Compound; Symmetry; System; Theory; Volume [Å³/atom]; experiment
L10 IrMn; P4/mmm; +0.75% uniaxial strain along [001]; DFT (r2SCAN); 13.7; unstrained IrMn (P4/mmm): volume = 13.53 Å³/atom (diffraction)
Ba₃Ti₂S₇; I4/mmm, #139; pressurized to 1 GPa; HISS; 23.5; -
Y₃Bi₅O₄; C2, #5; -; HSEsol; 23.6; -
YCoAl2; Cmcm; +1% uniaxial strain along [100]; hybrid DFT (HSE06); 17.5; -